Calculated properties

GGA-PBEsol gives Re7Nb2 (P-3m1, No. 164) a V/N of 15.2 A^3/atom. r²SCAN+SOC predicts that Nb4Hf (C2/m, No. 12) has a V/N of 18.8 A^3/atom. GGA-PBEsol gives CaAs4 (P21/c, No. 14) a V/N of 26.7 A^3/atom. LDA gives iron monoboride (FeB) (P-6m2, No. 187) (+1.5% [1-100] uniaxial strain) a V/N of 7.8 A^3/atom. In experiments on unstrained FeB (Pnma), the volume is 8.23 Å³/atom (300 K, diffraction). HSE06+D3 predicts that InSeCl7 (P1, No. 1) (at 1 GPa) has a V/N of 27.8 A^3/atom. LDA predicts that titanium(IV) telluride (TiTe2) (Pa-3, No. 205) (remark: doubtful) has a V/N of 24.8 A^3/atom. In experiments on TiTe2 (P-3m1), the volume is 26.76 Å³/atom (diffraction). LDA predicts that ZnBa3As2O (P4/mmm, No. 123) has a V/N of 31.2 A^3/atom. PET-OMAD-S (machine-learned potential) predicts that BeCu2PbSe4 (I-42m) has a V/N of 21.6 A^3/atom. GGA-PBEsol gives wolframite-type magnesium tungsten oxide (P2/c, No. 13) (+1.5% [100] uniaxial strain) a V/N of 11.0 A^3/atom. In experiments on unstrained MgWO4 (P2/c), the volume is 11.00 Å³/atom (diffraction). mBEEF gives Pd3ZrSi5 (Imm2, No. 44) a V/N of 16.7 A^3/atom. r²SCAN predicts that Sr2PdGa3 (P63/mmc) has a V/N of 22.0 A^3/atom. r²SCAN predicts that Hg3Ti9CN2 (P-3m1, No. 164) has a V/N of 14.6 A^3/atom.